Calculated properties

Q: What does r2SCAN+rVV10 give for C10H8N2O2 (space group C2/c)?
A: The mean Bader charge (C) is 0.16 e, the mean Bader charge (H) is 0.12 e, the mean Bader charge (O) is -0.62 e and the mean Bader charge (N) is -0.65 e.

Task: estimate the r2SCAN meta-GGA result for monoclinic Sr$_2$Au$_2$In (space group C2/c).
Answer: nearest neighbours (Au–Au) 2.82 Å, nearest neighbours (Au–In) 2.85 Å and nearest neighbours (Sr–Au) 3.26 Å

Q: What does HSE06 hybrid DFT give for trigonal Ba$_3$SrBe$_2$O$_6$ (space group P$\bar{3}$m1)?
A: The calculated least direct gap is 3.68 eV and the calculated band gap with spin-orbit coupling is 3.69 eV.

Measurements on ScOs2 (P63/mmc) find a band gap of 0 eV (a metal, no gap).
Q: What does r2SCAN meta-GGA give for hexagonal ScOs$_2$ (space group P6$_3$/mmc)?
A: The calculated band gap is 0.00 eV.

Q: What does r2SCAN meta-GGA give for hexagonal NdPtIn (space group P$\bar{6}$2m)?
A: The absorption of a small sphere in water (400 to 700 nm) is 15 μm²/μm³ and the absorption of a small sphere in water (700 to 1350 nm) is 6.5 μm²/μm³.

Task: estimate the r2SCAN meta-GGA result for orthorhombic Ba$_2$Pd$_3$Zn$_5$ (space group Ibam).
Answer: states at the Fermi level per eV per atom of its element (Ba 5d) 0.56, states at the Fermi level per eV per atom of its element (Pd 4d) 0.13 and states at the Fermi level per eV per atom of its element (Zn 3d) 0.006

Q: What does r2SCAN meta-GGA give for monoclinic Hf$_2$RhIrBi$_2$ (space group Pm)?
A: The mean Bader charge (Hf) is 1.70 e, the mean Bader charge (Rh) is -1.39 e, the mean Bader charge (Ir) is -1.76 e and the mean Bader charge (Bi) is -0.12 e.

Q: What does r2SCAN meta-GGA give for orthorhombic Ta$_2$Ni (space group Fmmm)?
A: The states at the Fermi level per eV per atom of its element (Ta 5d) is 0.83 and the states at the Fermi level per eV per atom of its element (Ni 3d) is 0.52.

Task: estimate the r2SCAN+rVV10 result for tetragonal BaCu$_2$Sb$_3$ (space group I4/mmm).
Answer: unscreened plasma energy of free electrons 5.39 eV, least unscreened plasma energy over polarisations 1.00 eV, lowest plasmon 12.70 eV, plasmonic quality −ε1/ε2 at 633 nm 0.13, sunlight absorbed by an opaque piece 39 % and daylight through a 10 nm film 30 %

Q: What does r2SCAN+SOC give for monoclinic C$_{12}$H$_{10}$Cl$_2$N$_2$S$_2$ (space group Cc)?
A: The r2SCAN gap with the coupling is 2.69 eV.

Task: estimate the r2SCAN meta-GGA result for La2Ir4GaSi3 (space group P-4m2).
Answer: reflectance (450 nm) 44 %, reflectance (550 nm) 48 %, reflectance (633 nm) 51 % and reflectance (650 nm) 53 %

Q: What does r2SCAN+rVV10 give for C18H20N4O6 (space group P-1)?
A: The mean electron mass is 4.60 electron masses.